Calculated properties

Q: What does r2SCAN give for tetragonal K2GaH5 (P4/mmm, tetragonal) (remark: without LO-TO splitting)?
A: The maximum zone-center phonon frequency (no LO-TO splitting) is 1472 cm⁻¹.

Task: estimate the PET-MAD-S 1.6+D3(BJ) (machine-learned potential) result for CuAu-ordered CuInS2 (P-4m2) (-0.5% biaxial strain in the (001) plane) (remark: without LO-TO splitting).
Answer: maximum zone-center phonon frequency (no LO-TO splitting) 314 cm⁻¹
Experiment gives unstrained CuInS2 (I-42d) a highest zone-centre phonon of 328 cm⁻¹ (infrared spectroscopy).

Q: What does PET-OMat-S (machine-learned potential) give for tetragonal HfZr2Cu (P4/mmm, tetragonal) (+0.8% equibiaxial strain in (001)) (remark: without LO-TO splitting)?
A: The maximum zone-center phonon frequency (no LO-TO splitting) is 175 cm⁻¹.

Q: What does MACE-MPA-0 (machine-learned potential) give for tetragonal CsMg4PAs2 (P4/mmm, tetragonal) (pressurized to 1.5 GPa) (remark: without LO-TO splitting)?
A: The maximum zone-center phonon frequency (no LO-TO splitting) is 290 cm⁻¹.

Task: estimate the PBEsol result for tetragonal CdSnAs2 (cadmium tin arsenide) (P-4m2, tetragonal) (remark: without LO-TO splitting).
Answer: maximum zone-center phonon frequency (no LO-TO splitting) 221 cm⁻¹

Task: estimate the PET-OMat-S+D3(BJ) (machine-learned potential) result for tetragonal K2CdCl2Br2 (I4/mmm, tetragonal) (in the Rb2CdCl2Br2 lattice) (remark: without LO-TO splitting).
Answer: maximum zone-center phonon frequency (no LO-TO splitting) 240 cm⁻¹

Task: estimate the rev-vdW-DF2 result for alpha-magnesium chloride (remark: without LO-TO splitting).
Answer: maximum zone-center phonon frequency (no LO-TO splitting) 343 cm⁻¹

Task: estimate the HSE06 result for cubic Cs2NaInF6 (Fm-3m, cubic) (remark: without LO-TO splitting).
Answer: maximum zone-center phonon frequency (no LO-TO splitting) 477 cm⁻¹

Q: What does r2SCAN give for rhombohedral PbSnSSe (R-3m, rhombohedral) (remark: without LO-TO splitting)?
A: The maximum zone-center phonon frequency (no LO-TO splitting) is 226 cm⁻¹.

Q: What does r2SCAN give for ScNb2Si (P4/mmm) (remark: without LO-TO splitting)?
A: The maximum zone-center phonon frequency (no LO-TO splitting) is 341 cm⁻¹.

Task: estimate the PET-MAD-S 1.6+D3(BJ) (machine-learned potential) result for tetragonal AgInCl4 (I-4, tetragonal) (pressurized to 3 GPa) (remark: without LO-TO splitting).
Answer: maximum zone-center phonon frequency (no LO-TO splitting) 333 cm⁻¹

Q: What does SevenNet-0+D3(BJ) (machine-learned potential) give for monoclinic TaNb2Te6H3 (Cm, monoclinic) (remark: without LO-TO splitting)?
A: The maximum zone-center phonon frequency (no LO-TO splitting) is 1113 cm⁻¹.

Task: estimate the r2SCAN result for trigonal InGa5Bi6 (P3m1, trigonal) (pressurized to 2 GPa) (remark: without LO-TO splitting).
Answer: maximum zone-center phonon frequency (no LO-TO splitting) 195 cm⁻¹

Task: estimate the r2SCAN result for trigonal AgIn2SnBi (P3m1, trigonal) (remark: without LO-TO splitting).
Answer: maximum zone-center phonon frequency (no LO-TO splitting) 131 cm⁻¹

Task: estimate the r2SCAN result for trigonal Pb5Si2C (P3m1, trigonal) (remark: without LO-TO splitting).
Answer: maximum zone-center phonon frequency (no LO-TO splitting) 879 cm⁻¹

Q: What does PBEsol give for tetragonal KBa2BiO (P4/mmm, tetragonal) (remark: without LO-TO splitting)?
A: The maximum zone-center phonon frequency (no LO-TO splitting) is 270 cm⁻¹.

Q: What does rVV10 give for 1T-vanadium disulfide (P-3m1, trigonal) (+1.12% shear, axes [11-20] and [0001]) (remark: without LO-TO splitting)?
A: The maximum zone-center phonon frequency (no LO-TO splitting) is 397 cm⁻¹.
Experiment gives unstrained VS2 (P-3m1) a highest zone-centre phonon of 390 cm⁻¹ (powder, 5 K, far-infrared absorption in a CsI pellet).

Task: estimate the r2SCAN result for Ir2SbAsSe2 (P21) (-0.75% uniaxial strain along [001]) (remark: without LO-TO splitting).
Answer: maximum zone-center phonon frequency (no LO-TO splitting) 263 cm⁻¹

Task: estimate the PET-MAD-S 1.6 (machine-learned potential) result for orthorhombic TaWMo2N4 (Pmm2, orthorhombic) (remark: without LO-TO splitting).
Answer: maximum zone-center phonon frequency (no LO-TO splitting) 546 cm⁻¹

Task: estimate the PBEsol result for monoclinic GaAlSSe2 (Cc, monoclinic) (under biaxial strain of -4.5% in the (001) plane, other dimensions fixed) (remark: without LO-TO splitting).
Answer: maximum zone-center phonon frequency (no LO-TO splitting) 489 cm⁻¹

Task: estimate the PBEsol result for monoclinic Sn2ZnO3 (C2/m, monoclinic) (remark: without LO-TO splitting).
Answer: maximum zone-center phonon frequency (no LO-TO splitting) 595 cm⁻¹

Task: estimate the PET-OMat-S (machine-learned potential) result for orthorhombic SrPd2Al (Pmmn, orthorhombic) (remark: without LO-TO splitting).
Answer: maximum zone-center phonon frequency (no LO-TO splitting) 300 cm⁻¹

Task: estimate the r2SCAN result for cubic MnRuNiAl (F-43m, cubic) (uniaxial strain ε = +2.25% along [001]) (remark: without LO-TO splitting).
Answer: maximum zone-center phonon frequency (no LO-TO splitting) 322 cm⁻¹

Q: What does r2SCAN give for tetragonal Ru2CoAl3 (P4/mmm, tetragonal) (remark: without LO-TO splitting)?
A: The maximum zone-center phonon frequency (no LO-TO splitting) is 389 cm⁻¹.

Task: estimate the PET-MAD-S 1.6 (machine-learned potential) result for Cd2HgSSe2 (Cmc21) (remark: without LO-TO splitting).
Answer: maximum zone-center phonon frequency (no LO-TO splitting) 265 cm⁻¹

Q: What does r2SCAN give for Na2SnTeO6 (R3) (-2% uniaxial strain along [0001]) (remark: without LO-TO splitting)?
A: The maximum zone-center phonon frequency (no LO-TO splitting) is 681 cm⁻¹.

Task: estimate the PBEsol result for tetragonal Ga3PAs2 (I-4m2, tetragonal) (+1.2% equibiaxial strain in (001)) (remark: without LO-TO splitting).
Answer: maximum zone-center phonon frequency (no LO-TO splitting) 340 cm⁻¹

Task: estimate the r2SCAN result for GaAlN2 (R-3m) (+1.6% uniaxial strain along [11-20]) (remark: without LO-TO splitting).
Answer: maximum zone-center phonon frequency (no LO-TO splitting) 709 cm⁻¹

Q: What does PBEsol give for tetragonal Mn2AlGe (I4mm, tetragonal) (in the Mn2GaGe lattice) (remark: without LO-TO splitting)?
A: The maximum zone-center phonon frequency (no LO-TO splitting) is 435 cm⁻¹.

Q: What does r²SCAN+D3(BJ)-ATM give for orthorhombic CaIn2O4 (calcium indate) (Cmcm, orthorhombic) (remark: without LO-TO splitting)?
A: The maximum zone-center phonon frequency (no LO-TO splitting) is 639 cm⁻¹.

Q: What does PBEsol give for orthorhombic ordered Cd0.5Hg0.25Zn0.25S0.25Te0.75 (Amm2, orthorhombic) (remark: without LO-TO splitting)?
A: The maximum zone-center phonon frequency (no LO-TO splitting) is 240 cm⁻¹.

Q: What does PBEsol give for rhombohedral Mg2Ni3In (R-3m, rhombohedral) (remark: without LO-TO splitting)?
A: The maximum zone-center phonon frequency (no LO-TO splitting) is 327 cm⁻¹.